| compound | symmetry | functional | result | experiment |
|---|---|---|---|---|
| ZnB2O4 | I-42d | r2SCAN meta-GGA | net magnetization 0.0 Bohr magnetons per atom | - |
| NaCuMnS₂ | P2₁/m, #11 | r2SCAN meta-GGA | formation enthalpy -1.0 eV atom⁻¹ | - |
| Cs₂NiGeBr₆ | R3m, #160 | r2SCAN meta-GGA | formation enthalpy -1.2 eV atom⁻¹ | - |
| CuNbN₂ | C2/m, #12 | r2SCAN+rVV10 | cell volume per atom 12 Å³ per atom | - |
| MnGeO₄ | I4₁md, #109 | r2SCAN+U+rVV10 | net magnetization 0.0 Bohr magnetons per atom | - |
| gadolinium hydroxide | Cmcm, #63 | r2SCAN+rVV10 | maximum atomic magnetic moment μ_max 6.87 μ_B; saturation magnetisation μ_0M_s 0.00 T; min(E_non-FM) − E_FM -0.7 meV per magnetic atom | Gd(OH)3 (P63/m): saturation moment per atom = 0.9986 μB (powder, in a saturating field, 2 K, SQUID magnetisation) |
| La₂NiFeO₆ | P2₁/c, #14 | r2SCAN+U | formation enthalpy -2.7 eV atom⁻¹ | - |
| Ba₂CuO₂I₂ | I4/mmm, #139 | r2SCAN meta-GGA | formation enthalpy -1.9 eV atom⁻¹ | - |
| YBeB | P6₃/mmc, #194 | r2SCAN meta-GGA | G 80 GPa; Young's modulus 195 GPa | - |
| CuPt-ordered In₀.₅Al₀.₅P | R3m, #160 | r2SCAN+rVV10 | volumetric mass density 3.70 g/cm^3; ΔE vs. competing phases 29 meV/atom; crystal binding energy relative to isolated atoms 3.88 eV atom⁻¹ | - |
| ScNbB₄ | P6/mmm, #191 | r2SCAN meta-GGA | net magnetization 0.0 Bohr magnetons per atom | - |
| sodium bifluoride | R-3m, #166 | r2SCAN meta-GGA | formation enthalpy -2.4 eV atom⁻¹ | formation enthalpy = -920.5 kJ/mol (298.15 K, evaluated thermochemical table) |